Calculated properties

* RbAuI3 (space group C2/m): rev-vdW-DF2 V/N 40.0 A^3/atom [experiment: volume = 40.85 Å³/atom (295 K, diffraction)]
* KBO2 (space group R-3c): rev-vdW-DF2 V/N 14.1 A^3/atom [experiment: volume = 14.37 Å³/atom (diffraction)]
* Fe2B2O5 (space group P-1): rVV10 V/N 9.9 A^3/atom
* CuYb2BaO5 (space group Pnma): DFT (LDA) V/N 12.6 A^3/atom [experiment: volume = 13.28 Å³/atom (diffraction)]
* Tl2TeI6 (space group P21/c): DFT-HSE06 V/N 42.1 A^3/atom [experiment: volume = 40.12 Å³/atom (diffraction)]
* VOCl (space group Pmmn): BEEF-vdW V/N 17.6 A^3/atom [experiment: volume = 16.44 Å³/atom (diffraction)]
* KTP-type KTiO5As: revPBE V/N 15.6 A^3/atom [experiment: volume = 14.57 Å³/atom (diffraction)]
* SnHf2C MAX phase: OFR2 V/N 17.1 A^3/atom
* ZrLi2F6 (space group P-31m): revPBE V/N 12.2 A^3/atom [experiment: volume = 11.09 Å³/atom (diffraction)]
* B2 RhY: vdW-DF3-opt2 V/N 19.7 A^3/atom [experiment: volume = 19.77 Å³/atom (diffraction)]
* B6O (space group R-3m): revPBE V/N 7.5 A^3/atom [experiment: volume = 7.37 Å³/atom (diffraction)]
* TbRbSe2 (space group R-3m): optB86b-vdW V/N 30.3 A^3/atom [experiment: volume = 30.37 Å³/atom (153 K, diffraction)]